DFT results

Within r2SCAN+rVV10, AgLaSb2 in P4/nmm is found to have a ΔEf of -0.86 eV/atom.
In experiments on Sc5Si3 (P63/mcm), the formation enthalpy is -719.1 kJ/mol (solute-solvent drop calorimetry at 1473 K). Sc5Si3 in P6_3/mcm was studied in revTPSS, where its ΔEf equals -0.85 eV/atom.
Within r²SCAN, Pd2Rh in I4/mmm is found to have a ΔEf of 0.05 eV/atom.
Within r²SCAN, NbHfSb in I4/mmm is found to have a ΔEf of -0.49 eV/atom.
Within r²SCAN, ReTiB in Cmcm is found to have a ΔEf of -0.76 eV/atom.
Within r2SCAN+rVV10, Sc3Te2S2 in R-3m is found to have a ΔEf of -1.75 eV/atom.
Within r²SCAN, Zn11PdLa in C2/m is found to have a ΔEf of -0.29 eV/atom.
Within r2SCAN+rVV10, Mo11Hf6PdO48 in Cm is found to have a ΔEf of -2.39 eV/atom.
In the lab, Ca3Al2O6 (Pa-3) shows a formation enthalpy of -3587.8 kJ/mol (298.15 K). Within r²SCAN, Ca3Al2O6 in P1 is found to have a ΔEf of -3.17 eV/atom.
Within r²SCAN, Nowotny–Juza MgLiAs is found to have a ΔEf of -0.57 eV/atom.
Within r²SCAN, A-site-ordered spinel Cr4GaCuS8 is found to have a ΔEf of -0.99 eV/atom.
Within r²SCAN, Ni4NaAs3 in P4/mmm is found to have a ΔEf of -0.33 eV/atom.
In8Ag8Te15Br in C2 was studied in HSEsol, where its ΔEf equals -0.35 eV/atom.
CoCr9B6 in I4/m was studied in r²SCAN, where its ΔEf equals -0.27 eV/atom.
CuYAs2 in P4/nmm was studied in r²SCAN, where its ΔEf equals -0.94 eV/atom.
CuPd3La4 in Pmm2 was studied in LDA, where its ΔEf equals -0.60 eV/atom.